Formula	Space group	Case	Functional	Result	experiment
triclinic BeCu2SnSeS3	P1	under 5 GPa	hybrid DFT (HSE06)	lowest Γ-point phonon frequency excluding acoustic modes (imaginary reported as negative) 69.71 cm^-1	-
tetragonal VPd	P4/mmm	-	DFT-LDA	lowest Γ-point phonon frequency excluding acoustic modes (imaginary reported as negative) 173.3 cm^-1	-
trigonal ScLaPt2Al2	P-3m1	-	HISS	lowest Γ-point phonon frequency excluding acoustic modes (imaginary reported as negative) 68.23 cm^-1	-
rhombohedral LiGePSe	R3m	-	DFT (PBEsol)	lowest Γ-point phonon frequency excluding acoustic modes (imaginary reported as negative) 54.64 cm^-1	-
tetragonal LaLi5F8	I-4m2	-	DFT (r2SCAN)	lowest Γ-point phonon frequency excluding acoustic modes (imaginary reported as negative) -46.31 cm^-1	-
wurtzite ZnTe	P63mc	+3.38% shear strain between [0001] and [1-100]	DFT (PBEsol)	lowest Γ-point phonon frequency excluding acoustic modes (imaginary reported as negative) 42.11 cm^-1; average lattice thermal conductivity at 300 K 16.70 W/(m K); κ_lat ⊥ c at 300 K 16.74 W/(m K); c-axis component of the lattice thermal conductivity tensor at 300 K 16.63 W/(m K); mean κ_lat of the monoisotopic crystal at T = 300 K 17.30 W/(m K)	unstrained ZnTe (F-43m): thermal conductivity 18 W/(m K) (300 K); unstrained ZnTe (cubic, F-43m): thermal conductivity 0.18 W/(cm K), or 18 W/(m K) (300 K)
tetragonal Zn5Se4Te	I-4m2	under biaxial strain of +2% in the (100) plane	DFT (PBEsol)	lowest Γ-point phonon frequency excluding acoustic modes (imaginary reported as negative) 46.17 cm^-1	-
orthorhombic In5PAs2Sb2	Imm2	+2.4% shear deformation between [100] and [001]	DFT (r2SCAN)	lowest Γ-point phonon frequency excluding acoustic modes (imaginary reported as negative) 40.09 cm^-1	-
RbAu3Si	R3m	+1% biaxial strain in the (11-20) plane	PET-OMat-S (machine-learned potential)	lowest Γ-point phonon frequency excluding acoustic modes (imaginary reported as negative) 31.37 cm^-1	-
CsHS	P21/m	-1% biaxial strain in the (010) plane	DFT (PBEsol)	lowest Γ-point phonon frequency excluding acoustic modes (imaginary reported as negative) 10.98 cm^-1; mean clamped-ion dielectric constant 3.008; directionally averaged long-wavelength refractive index 1.734	-
zinc-blende GaN	F-43m	+3% shear strain between [110] and [001]	DFT (PBEsol)	lowest Γ-point phonon frequency excluding acoustic modes (imaginary reported as negative) 525.0 cm^-1; mean clamped-ion dielectric constant 5.959; directionally averaged long-wavelength refractive index 2.441	unstrained GaN (zinc blende, F-43m): electronic permittivity 5.35 (single crystal, 300 K); unstrained GaN (zincblende, F-43m): refractive index 2.5 (at 413 nm)
Ga7P5Sb2	R3m	-	DFT (PBEsol)	lowest Γ-point phonon frequency excluding acoustic modes (imaginary reported as negative) 31.03 cm^-1	-